Computed values

[DFT (PBEsol)] NiPtSi2 (Pmn21), (100) face, 10.5 Å film: work function Φ = 4.95 eV
[DFT (PBEsol)] 4H-SiC (P63mc), Al substituting for Si (site 1 of 2), under +1% of biaxial strain in the (0001) plane, 1 in 16: computed widest gap in the density of states around EF = 1.972 eV, computed highest occupied to lowest unoccupied eigenvalue gap = 0.000 eV; vs measured: undoped SiC (4H, P63mc): band gap 3.26 eV (below 5 K)
[DFT (PBEsol)] Co2Ni (P-3m1), (0001) surface, 6.0 Å film: net magnetic moment μ = 1.32 μ_B/atom
[r2SCAN meta-GGA] HfVN2 (P-6m2), (11-20) surface, 3.6 Å film: computed bandgap = 0.00 eV
[DFT-LDA] ordered Hf0.75Zr0.25Se2 (C2/m), freestanding sheet, 2 layers: conduction band minimum below the vacuum level = 5.41 eV
[DFT (PBEsol)] MgMnSeTe (Pm): maximum spin magnetic moment on a single atom = 4.164 Bohr magnetons
[LAK] NbO4Ru (Cmmm), neutral vacancy on the Ru sublattice (V_Ru), 24-atom cell, from the pure elements (remark: doubtful: it includes the strain energy of another functional's geometry): formation enthalpy = 2.39 eV
[DFT (PBE)] FeLiP (P4/nmm), (100) face, 3.7 Å film (remark: doubtful): ⟨dNN⟩ = 2.279 Å, film thickness measured between the outermost atomic centers = 1.872 Å, shortest interatomic distance d_min = 2.144 Å
[DFT (PBE)] Zr2TiSnO8 (I-4m2) (remark: doubtful: the cell and its end members may not have kept one structure): energy of mixing ΔE_mix (reference states: ZrSnO4 and ZrTiO4, both in space group I41/amd) = 9.463 meV/atom
[DFT (PBEsol)] HfNi2Si2 (I4/mmm): mean density of states in a window of roughly ±0.2 eV centred on EF = 0.532 states/eV per atom
[DFT (PBE)] Mn3Sn (P63/mmc), (0001) surface, 6.4 Å film: mean density of states in a window of roughly ±0.2 eV centred on EF = 1.196 states/eV per atom, spin polarisation near the Fermi level = -10.47 %, maximum spin magnetic moment on a single atom = 2.621 Bohr magnetons
[DFT (PBEsol)] ordered Hf0.5Zr0.5C (P4/nmm), (100) face, 4.9 Å film: mean density of states in a window of roughly ±0.2 eV centred on EF = 0.555 states/eV per atom
[DFT (PBEsol)] CNNbTa (Imm2), (100) face, 7.5 Å film: work function Φ = 3.90 eV
[DFT-LDA] C (R-3m): atomic volume = 8.9 Å³/atom; vs measured: C (Fd-3m): volume 5.67 Å³/atom (diffraction)
[SevenNet-l3i5 (machine-learned potential)] CdMnSSe (R3m) (remark: not the ground state): E_form = -0.46 eV per atom
[r²SCAN+D3(BJ)] MoSe8TiW2 (Pmm2): mean nearest-neighbour (NN) distance of titanium for a coordination number of 6 = 2.548 Å